First-principles data

crystal  symmetry  system  method  result  measured
Cs<sub>2</sub>SrBr<sub>4</sub>  Pbam  -  r2SCAN+rVV10  density 3.79 g cm⁻³; energy above the lowest-energy combination of other phases 29 meV per atom; cohesive energy 3.55 eV/atom  -
MgAgAs-type ErPdSb  -  -  r2SCAN+rVV10  −ΔE<sub>rxn</sub> for N<sub>2</sub> uptake 2.86 eV per molecule  -
wurtzite ZnSe  P63mc  -  r2SCANh  net magnetic moment μ 0.00 μB/atom  -
NdBi<sub>2</sub>O<sub>4</sub>Cl  P4/mmm  -  PBE  V/N 18.1 Å3/atom  volume = 17.16 Å³/atom (diffraction)
LiCrSiO<sub>4</sub>  Cmcm  element: Li  r2SCAN+U  average lithium binding energy E<sub>b</sub> 4.29 eV/atom; mean deinsertion voltage from the starting composition to the Li-free host 4.29 V; volume change upon lithium uptake relative to the lithium-free structure 7.5 %; energy above competing phases after complete Li removal 177 meV per atom; average voltage for full Li extraction 4.29 V  -
SrBiO<sub>2</sub>Cl  P4/mmm  -  r2SCAN+rVV10  V/N 19.6 Å3/atom  -
Sr2Mn3O8  R-3m  -  r²SCAN  V/N 12.6 Å3/atom  -
iron monoselenide  Pnma  -  r²SCAN  formation enthalpy -0.28 eV/atom  FeSe (P4/nmm): formation enthalpy = -75.3 kJ/mol (298 K)
NaLi<sub>2</sub>As  Fm-3m  -  r2SCAN+rVV10  V/N 16.2 Å3/atom  -
Hf9Re3PtSi  P63/mmc  element: Si  PET-MAD, harmonic, on a structure that the potential relaxed and DFT didn't  lowest Γ-point optical phonon frequency from a machine-learned potential (negative if imaginary) 70 cm⁻¹; ML-potential frequency of the top Gamma-point phonon excluding the LO shift 357 cm⁻¹; MLIP-predicted frequency of the softest cell-doubling mode (negative for an unstable mode) 43 cm⁻¹; most negative phonon frequency (MLIP, 0 if no imaginary modes) 0 cm⁻¹; highest phonon frequency from a machine-learned interatomic potential 357 cm⁻¹; average phonon frequency from a machine-learning interatomic potential 136 cm⁻¹  -
CsCl-type LuPd  -  -  PBE  density 11.42 g cm⁻³; energy above the lowest-energy combination of other phases 8 meV per atom; cohesive energy 4.85 eV/atom; electronic DOS g(E<sub>F</sub>) 0.56 per eV per atom  -
NaCaY<sub>2</sub>F<sub>9</sub>  I4/mmm  -  r2SCAN0  calculated minimum direct band gap 9.88 eV; density 4.02 g cm⁻³; energy above the lowest-energy combination of other phases 29 meV per atom  -